Simulation summary

## (100)-oriented Zn2NBr surface (#33), 12.4 Å film
HISS+SOC results
calculated band-gap energy: 3.36 eV
measured: bulk Zn2NBr (Pna21): band gap = 3.28 eV

## V6RhPt (#200)
HSE06 hybrid DFT results
average DOS within approximately ±0.4 eV of the Fermi level: 0.733 states/eV per atom